DFT results

thortveitite (Sc2Si2O7) in C2/m, -3% biaxial strain in the (001) plane / PBE / theoretical min. direct gap: 4.571 eV
zinc oxide (ZnO) / PBEsol / average volume per atom: 12 Å³ per atom; vs observed: volume 11.90 Å³/atom (293 K, diffraction)
AuAlI4 in R-3m / PBE+D3(BJ) / N(E) within ~0.2 eV of EF: 0.906 states/eV per atom
strontium nitride fluoride (Sr2NF) in R-3m / PBEsol / conduction-band effective mass: 0.31 mₑ
TiVC2 in R-3m, (11-20)-plane biaxial strain: +2%, cell clamped out of plane / r²SCAN / N(E) within ~0.2 eV of EF: 0.438 states/eV per atom / Fermi-surface average of vF: 4.018 10⁵ m/s / ΔE vs. the undeformed cell: 16.10 meV/atom / direction-averaged in-plane stress σip (positive for tension): 13.18 GPa
InAlPAs in R3m / PET-OMAD-S+D3(BJ) (machine-learned potential) / lowest ω_opt(Γ) (< 0 if imaginary): 57.94 cm⁻¹
ScBiO3 in Cc / MACE-MPA-0 (machine-learned potential) / formation energy per atom: -2.5 eV per atom
Pb2SnTiO6 in Amm2 / LAK (remark: doubtful: it includes the strain energy of another functional's geometry) / formation energy per atom: -2.2 eV per atom
RuCo7 in Amm2 / SevenNet-l3i5 (machine-learned potential) / lowest ω_opt(Γ) (< 0 if imaginary): 89.96 cm⁻¹
C15 ScAl2 in Fd-3m / PET-OMat-S (machine-learned potential) / lowest ω_opt(Γ) (< 0 if imaginary): 165.6 cm⁻¹
anatase titanium dioxide in I41/amd, [001] axis strained uniaxially by +2.4% / TPSS / theoretical min. direct gap: 2.586 eV; vs observed: unstrained TiO2 (anatase, I41/amd): smallest direct gap 3.5 eV
ZrPt6Si6 in P6/mmm / r²SCAN / density: 11.74 g/cm3 / average nearest-neighbor distance: 2.496 Å / lattice parameter along the a axis: 5.493 Å / unit cell dimension c: 7.739 Å / mean Pt-site bond distance (CN = 10): 2.667 Å
Ni3Ag3Sn2 in Pm / PBEsol / lattice parameter along the a axis: 6.626 Å / unit-cell parameter b: 3.046 Å / unit cell dimension c: 6.674 Å / density: 9.104 g/cm3 / average nearest-neighbor distance: 2.501 Å / β (conventional cell): 93.61 deg
Pb6TeS2Se3 in Cm / PBEsol / formation energy per atom: -0.5 eV per atom
wurtzite boron phosphide in P63mc / PET-OMAD-S (machine-learned potential) / formation energy per atom: -0.4 eV per atom; vs observed: BP (cubic, F-43m): formation enthalpy -27.6 kcal/mol (298 K)
MnRh2NiAl4 in Cmmm / PW91 / net magnetization: 0.1 μ_B/atom